DFT results

Calculations on a neutral antimony self-interstitial ($\mathrm{Sb_{i}}$) in SnGe$_{2}$Sb$_{2}$Te$_{6}$ (Cm) (33-site supercell, all Δμ = 0 relative to the elemental phases) with LDA (remark: doubtful: it includes the strain energy of another functional's geometry) yield a defect formation enthalpy ΔH$_{f}$ of 0.8 eV.
With r²SCAN, we obtain for a substitutional germanium impurity at the arsenic site ($\mathrm{Ge_{As}}$) (next to 3 Ga and 3 Ti) in Ti$_{2}$GaAs$_{3}$ (P$\bar{6}$m2) (on 1 of 12 sublattice sites) an average DOS within approximately ±0.4 eV of the Fermi level of 0.536 states/eV per atom.
Calculations on the (10$\bar{1}$0) surface of wurtzite gallium(III) antimonide (11.4 Å thick film) with revPBE yield an ionization potential of 4.2 eV. In the lab, GaSb (F-43m) shows an ionisation energy of 4.76 eV.
With r²SCAN+D3(BJ), we obtain for a neutral selenium-on-sulfur antisite defect ($\mathrm{Se_{S}}$) (site 2 of 3) in ordered WS$_{1.5}$Se$_{0.5}$ (P$\bar{3}$m1) (36-site supercell, all Δμ = 0 relative to the elemental phases) a defect formation enthalpy ΔH$_{f}$ of 0.5 eV.
Calculations on KCrAs2S7 (C2) with GGA-PBEsol yield a mean nearest-neighbour (NN) distance of arsenic for a coordination number of 4 of 2.195 angstrom.
With GGA-PBEsol, we obtain for the (100) surface of GaAl2N3 (Cmc21) (9.4 Å film) an electron affinity of 3.3 eV.
With GGA-PBEsol, we obtain for Pt6SiGe2 (P-6) a cell volume per atom of 15 Å³ per atom.
With GGA-PBE, we obtain for NaBiO2 (C2/c) an a-axis length of 7.352 angstrom, a lattice parameter b of 7.307 angstrom, a length of lattice vector c of 5.982 angstrom, a density of 6.818 g/cm³, an average nearest-neighbor distance of 2.219 angstrom and a cell angle beta (conventional cell) of 126.9 °. As measured, it has a = 7.392, b = 7.255, c = 5.882 Å (diffraction, on the paper's own axes).
With PBEsol+D3, we obtain for the (010) surface of MgGeAs2 (Pna21) (4.2 Å film) an ionization potential of 5.4 eV.
With r²SCAN, we obtain for a freestanding sheet of PbZnO$_{2}$ (P4mm) (4-layer) (remark: doubtful: the gap is so narrow that the bands may be crossed or inverted) a calculated VBM–CBM gap of 0.1 eV.
Calculations on ordered Si$_{0.5}$Ge$_{0.5}$ (Imm2) with r²SCAN+rVV10 yield a calculated HOMO-LUMO energy gap ΔE$_{HL}$ of 0.161 eV.
With GGA-PBEsol, we obtain for a neutral phosphorus self-interstitial ($\mathrm{P_{i}}$) in Al$_{2}$NP (P3m1) (biaxially strained by -2% in the (0001) plane (ordered-cell indices), supercell of 36 atoms, chemical potentials of the pure elements) a defect formation enthalpy ΔH$_{f}$ of 1.7 eV.
With LDA, we obtain for ordered GaP$_{0.4}$As$_{0.6}$ (Imm2) an effective mass of electrons of 0.05 m_0.
With LDA, we obtain for the (11$\bar{2}$0) surface of dicesium oxide (R$\bar{3}$m) (4.3 Å thick film) an ionization potential of 2.4 eV.
With PET-MAD-S 1.6 (machine-learned potential), we obtain for GeBiTe$_{2}$ (P2/m) a cell volume per atom of 31 Å³ per atom.
Calculations on AgPb (Pm-3m) with EAM (force field) yield a bulk modulus B of 67 GPa.